First-principles data

With hybrid DFT (HSE06), we obtain for the (110) surface of YScInAl (F-43m) (12.5 Å film) (remark: doubtful: it includes the strain energy of another functional's geometry) a γ_surf of 1.04 J m⁻².
With r²SCAN+rVV10, we obtain for cupric oxide (P42/mmc) an average volume per atom of 10.6 Å3/atom. Experimentally, CuO (C2/c) has a volume of 10.13 Å³/atom (diffraction).
With DFT (r2SCAN), we obtain for a (1 0 1) slab of scheelite lutetium orthovanadate (d_slab = 13.5 Å) an EA of 3.22 eV.
With DFT (PBEsol), we obtain for Sr2FeNiO6 (Fm-3m) (remark: doubtful) a spin polarization around the Fermi energy of -22.80 %.